DFT results

| crystal | symmetry | case | functional | remark | result | lab value |
|---|---|---|---|---|---|---|
| Ca3GeN | Pm-3m | - | PET-OMat-S (machine-learned potential) | - | bulk modulus B_0 53 GPa | - |
| scheelite-type CaSeO4 | - | fixed CaMoO4 cell | HSE06@PBE | - | theoretical energy band gap 5.38 eV | - |
| 2H-SnS2 | - | at 4.5 gigapascals | PBE+D3(BJ) | without LO-TO splitting | highest-frequency Γ mode without LO–TO splitting 340 cm⁻¹ | SnS2 (P-3m1) at ambient pressure: highest zone-centre phonon = 339 cm⁻¹ (single crystal, room-temperature far-infrared reflectivity) |
| B2 LuAu | No. 221 | under biaxial strain of +3% in the (001) plane, other dimensions fixed | PBEsol | - | ab-plane electron-phonon resistivity at 300 K 23.30 μΩ·cm; phonon resistivity ρ_ph parallel to c at T = 300 K 24.41 μΩ·cm; electron-phonon coupling strength λ 0.548; electron mean free path λ (300 K) 5.160 nm | - |
| CaZn5 | P6/mmm | on the lattice of CaCu5 | PBEsol | - | electron-phonon resistivity at 300 K 7.8 μΩ·cm | - |
| wurtzite ZnS | - | +1% strain applied along the [0001] axis | PBEsol | - | theoretical E_g^dir 2.099 eV | unstrained ZnS (2H, P63mc): band gap = 3.91 eV (2 K, gap at Gamma) |
| YGaN2 | No. 156 | biaxially strained by -2.25% in the (11-20) plane | GW (G₀W₀@PBE) | - | theoretical energy band gap 1.51 eV | - |
| löllingite (FeAs2) | - | - | PBEsol | doubtful: the gap is so narrow that the bands may be inverted | effective mass of electrons 1.51 m0 | - |
| rock-salt ZrC | Fm-3m | at 2 GPa | r2SCAN | - | atomic volume 13.0 Å^3/atom | ZrC (Fm-3m) at ambient pressure: volume = 12.98 Å³/atom (298 K, diffraction) |
| Zr2N2S | P-3m1 | -1% biaxial strain in the (0001) plane | PET-MAD-S 1.6 (machine-learned potential) | - | ΔE vs. the undeformed cell 3.355 meV/atom; average in-plane stress (tensile positive) -3.753 GPa | - |
| AlB2-type TaB2 | No. 191 | strained +3.6% in shear between [1-100] and [0001] | MACE-MPA-0 (machine-learned potential) | without LO-TO splitting | highest-frequency Γ mode without LO–TO splitting 745 cm⁻¹ | - |
| hexagonal NiSe | P63/mmc | - | MACE-MPA-0 (machine-learned potential) | - | bulk modulus B_0 113 GPa | - |
| w-BN | No. 186 | strained +0.75% in shear between [11-20] and [0001] | AM05 | - | directional harmonic mean hole mass ⟨1/m_h*⟩⁻¹ 0.690 m0; ΔE vs. the undeformed cell 0.344 meV/atom; shearing stress 2.480 GPa | - |
| alpha-LiGaO2 | - | - | PBE | without LO-TO splitting | highest-frequency Γ mode without LO–TO splitting 553 cm⁻¹ | - |
| carobbiite (KF) | - | - | LDA | - | bulk modulus B_0 44 GPa | bulk modulus = 30.5 GPa (rocksalt, 293 K) |
| IrO2 | No. 136 | under biaxial strain of +2.4% in the (001) plane, other dimensions fixed | MACE-MPA-0 (machine-learned potential) | - | ΔE vs. the undeformed cell 20.10 meV/atom; average in-plane stress (tensile positive) 11.45 GPa | - |